{"formula": "rutile MnF₂", "xc": "hybrid DFT (HSE06)", "Mn spin moment [μB]": 4.28, "expt.": "ordered moment = 4.98 μB (rutile, for Mn, extrapolated to 0 K)"}
{"formula": "FeB-type LaSi", "xc": "LAK", "formation energy per atom [eV atom⁻¹]": -0.70, "expt.": "formation enthalpy = -0.65 eV/atom (298 K)"}
{"formula": "RbAuCl4", "sg": "C2/c", "case": "on the r2SCAN+rVV10 structure", "xc": "B3LYP", "computed E_gap [eV]": 3.50, "expt.": "optical gap = 2.37 eV (layered ABX4 type, monoclinic, powder absorption spectroscopy)"}
{"formula": "Re₂C", "sg": "P6₃/mmc", "xc": "MS2", "polycrystalline shear modulus G [GPa]": 286, "E_iso [GPa]": 703, "isotropic Poisson's ratio": 0.230, "C11 [GPa]": 777, "C12 [GPa]": 244, "C13 [GPa]": 221}
{"formula": "K₃Ta₂AsS₁₁", "sg": "Cc", "xc": "vdW-DF-cx", "unit cell dimension a [angstrom]": 14.274, "unit-cell parameter b [angstrom]": 12.407, "cell parameter along the c axis [angstrom]": 9.409, "unit-cell angle β [degrees]": 99.78}
{"formula": "CaGeO3 perovskite", "sg": "Pnma", "xc": "PBE+D3", "cell volume per atom [A^3/atom]": 10.6, "expt.": "volume = 10.32 Å³/atom (diffraction)"}
{"formula": "szomolnokite (FeSO₄·H₂O)", "sg": "C2/c", "xc": "MS2", "remark": "in its own antiferromagnetic order", "net spin moment [μB/atom]": 0.00}
{"formula": "CaTaO2N", "sg": "Pmc21", "xc": "vdW-DF3-opt2", "unit cell dimension a [angstrom]": 7.791, "unit-cell parameter b [angstrom]": 5.546, "cell parameter along the c axis [angstrom]": 5.666}
{"formula": "shandite Co₃Sn₂S₂", "xc": "DFT (PBE)", "formation energy per atom [eV atom⁻¹]": -0.34}
{"formula": "CsOH", "sg": "Cmc21", "xc": "revPBE", "computed minimum direct band gap [eV]": 2.40}
{"formula": "H3PO4", "sg": "P21/c", "xc": "DFT (r2SCAN)", "formation energy per atom [eV atom⁻¹]": -1.61, "expt.": "formation enthalpy = -1.658 eV/atom"}
{"formula": "layered perovskite Sr₂TiO₄", "xc": "revPBE+D3", "remark": "the highest of several in any direction", "zone-centre longitudinal optic mode frequency [cm-1]": 721}
{"formula": "MoSi2-type OsAl₂", "xc": "PBE0", "unit cell dimension a [angstrom]": 3.151, "cell parameter along the c axis [angstrom]": 8.296, "expt.": "a = 3.162, c = 8.302 Å (MoSi2 type)"}
{"formula": "EuCd2P2", "sg": "P-3m1", "xc": "BLYP", "net spin moment [μB/atom]": 1.39, "expt.": "saturation moment per atom = 1.38 μB (trigonal CaAl2Si2-type, 1.8 K, magnetometry)"}
{"formula": "BaSn₂S₅", "sg": "Pccn", "case": "r2SCAN+rVV10 optimized structure", "xc": "an optimally tuned hybrid with spin-orbit coupling", "computed E_gap [eV]": 2.86, "expt.": "BaSn2S5 (orthorhombic): band gap = 2.35 eV (single crystal, approximate value)"}
{"formula": "MgS", "sg": "F-43m", "xc": "PBE+D3", "cell volume per atom [A^3/atom]": 22.3, "expt.": "MgS (Fm-3m): volume = 17.61 Å³/atom (diffraction)"}
{"formula": "BaMnF4", "sg": "Cmc21", "xc": "r2SCAN+U", "Mn spin moment [μB]": 4.20, "expt.": "ordered moment = 4.8 μB (for Mn, neutron diffraction)"}
{"formula": "ScPd", "sg": "Pm-3m", "xc": "vdW-DF3-opt2", "unit cell dimension a [angstrom]": 3.281, "expt.": "a = 3.283 Å (experimental lattice constant quoted from earlier work)"}
{"formula": "zinc-blende InSb", "case": "r2SCAN+rVV10 optimized structure", "xc": "HISS", "computed minimum direct band gap [eV]": 0.65, "expt.": "band gap = 0.17 eV (298 K, direct)"}
{"formula": "P₂Se₅", "sg": "P2₁/c", "case": "r2SCAN+rVV10 optimized structure", "xc": "an optimally tuned hybrid with spin-orbit coupling", "computed E_gap [eV]": 2.40}
{"formula": "full-Heusler Pd₂HfIn", "xc": "HSEsol", "unit cell dimension a [angstrom]": 6.492, "expt.": "a = 6.53 Å (L2_1 Heusler, polycrystal, powder XRD)"}
{"formula": "TiCoSn", "sg": "F-43m", "xc": "AM05", "Ti spin moment [μB]": 0.00, "Co spin moment [μB]": 0.00}
{"formula": "spinel MnCr₂S₄", "xc": "DFT (PBE)", "unit cell dimension a [angstrom]": 10.043, "expt.": "a = 10.07 Å (spinel)"}
{"formula": "MgCr₂O₄", "sg": "Fd3̄m", "xc": "optB86b-vdW", "cell volume per atom [A^3/atom]": 10.4, "expt.": "volume = 10.32 Å³/atom (293 K, diffraction)"}